Computed values

r²SCAN+rVV10, Reuss's bound, as under hydrostatic pressure gives chromium(III) oxychloride (CrOCl) (space group Pmmn, orthorhombic) a B_0 of 32 GPa. Experiment gives it a bulk modulus of 29 GPa (orthorhombic FeOCl-type layered ambient phase, single crystal, single-crystal x-ray diffraction in diamond anvil cell).

r²SCAN0 gives tetragonal barium molybdate (remark: the highest polar mode's) a ν_TO(Γ) of 843 cm^-1.

r²SCAN, with HSE06's ε∞ predicts that ilmenite nickel titanium oxide (space group R-3, rhombohedral) has a static k value of 19. Experimentally, it has a static permittivity of 18 (ceramic).

revPBE+D3 predicts that calcium acetylide (CaC2) (space group I4/mmm, tetragonal) has a theoretical min. direct gap of 2.36 eV.

r²SCAN predicts that monoclinic Fe4Al13 has a length of lattice vector a of 15.337 Å, a b of 7.990 Å, a c of 12.320 Å and an angle between the a and c axes of 107.78 °. In the lab, it shows a = 15.495, b = 8.084, c = 12.491 Å (monoclinic, powder XRD, on the paper's own axes).

PET-MAD (a learned potential that was trained on r²SCAN), at its own relaxed structure and not DFT's predicts that B1 sodium iodide has a formation energy from the elements of -1.5 eV atom⁻¹. In the lab, it shows a formation enthalpy of -287.7 kJ/mol, or -1.491 eV/atom (compiled standard enthalpy).

r²SCANh predicts that dirhenium heptoxide (Re2O7) (space group P212121, orthorhombic) has a theoretical min. direct gap of 4.10 eV.

RPBE gives Be4Si2O7(OH)2 (space group Cmc21) a B_0 of 79 GPa. Experiment gives it a bulk modulus of 70 GPa (bertrandite, single crystal, isothermal, static compression).

QSGW gives wolframite indium tantalate (r2SCAN-optimized structure) a theoretical min. direct gap of 7.10 eV.

LDA gives nickel monoxide (NiO) (space group Fm-3m, cubic) an elastic constant C33 of 430 GPa, an elastic constant C44 of 51.1 GPa and an elastic constant C66 of 51.1 GPa. In the lab, it shows a C44 of 105 GPa (NaCl-type, 296 K).

PBE0 predicts that La3Ni (space group Pnma) has a volume of 31 Å³ per atom.

GGA-PBE predicts that cerium orthovanadate (CeVO4) (space group I41/amd, tetragonal) has a length of lattice vector a of 7.379 Å and a c of 6.470 Å. When CeVO4 (I41/amd) is measured, a = 7.377, c = 6.485 Å (zircon, powder x-ray diffraction).

revPBE+D3 predicts that K4Ge(P2S6)2 (space group C2/c, monoclinic) has a volume of 24 Å³ per atom. In experiments on it, the volume is 25.91 Å³/atom (293 K, diffraction).

PBE+D3 gives chrysoberyl (beryllium aluminum oxide) a formation energy from the elements of -3.0 eV atom⁻¹. In the lab, it shows a formation enthalpy of -3.407 eV/atom (298 K, Kubaschewski's thermochemical tables).

RPBE, Reuss's bound, as under hydrostatic pressure predicts that A-lanthanum(III) oxide has a B_0 of 101 GPa. As measured, La2O3 (P-3m1) has a bulk modulus of 102 GPa (powder, high-pressure X-ray diffraction).

LAK predicts that FeB-type lanthanum monosilicide (remark: in its own antiferromagnetic order) has a total magnetic moment per atom of 0.0 μ_B/atom.

rVV10 predicts that ThRh3 (space group Pm-3m) has a formation energy from the elements of -0.7 eV atom⁻¹. When it is measured, the formation enthalpy is -321.7 kJ/mol (cubic, 298 K).

vdW-DF3-opt2 gives gamma-cuprous bromide (space group F-43m, cubic) an isotropic shear modulus of 10.4 GPa, an isotropic Young's modulus of 29.2 GPa, an aggregate Poisson's ratio of 0.401, an elastic constant C11 of 56.5 GPa, an elastic constant C12 of 45.5 GPa and an elastic constant C13 of 45.5 GPa. Experiment gives it a C11 of 43.5 GPa and a C12 of 34.9 GPa.

GGA-PBEsol predicts that rhombohedral tetracesium lead hexabromide has a volume of 42 Å³ per atom. Experiment gives it a volume of 42.74 Å³/atom (293 K, diffraction).

MS2 gives strontianite (strontium carbonate) (space group Pnma, orthorhombic) an isotropic shear modulus of 32.5 GPa, an isotropic Young's modulus of 83.3 GPa, an aggregate Poisson's ratio of 0.283, an elastic constant C11 of 74.2 GPa, an elastic constant C12 of 34.2 GPa and an elastic constant C13 of 44.0 GPa. In the lab, SrCO3 (Pnma) shows a shear modulus of 32 GPa (strontianite (aragonite type), single crystal, 298 K, from single-crystal stiffnesses, Brillouin spectroscopy).

LAK predicts that hcp Dy (space group P63/mmc) has an isotropic shear modulus of 30.2 GPa, an isotropic Young's modulus of 73.6 GPa, an aggregate Poisson's ratio of 0.217, an elastic constant C11 of 86.9 GPa, an elastic constant C12 of 29.4 GPa and an elastic constant C13 of 17.8 GPa. In the lab, it shows a shear modulus of 24.7 GPa (α, hcp, 300 K), a Young's modulus of 63.4 GPa (polycrystal, 298 K), a Poisson's ratio of 0.238 (hcp), a C11 of 74 GPa (single crystal), a C12 of 25 GPa (hexagonal, single crystal, 4.2 K) and a C13 of 22.33 GPa (hexagonal, single crystal, 298 K).

OFR2 predicts that hafnium tin carbide MAX phase has a B_0 of 151 GPa. In the lab, it shows a bulk modulus of 169 GPa (211 MAX phase, hexagonal, powder, 300 K, high-pressure energy-dispersive XRD in DAC).

r²SCAN0 gives cubic scandium(III) oxide (space group Ia-3, cubic) an elastic constant C33 of 305 GPa, an elastic constant C44 of 99.8 GPa and an elastic constant C66 of 99.8 GPa.

optB88-vdW gives disodium tungstate (Na2WO4) (space group Fd-3m, cubic) a theoretical min. direct gap of 5.11 eV.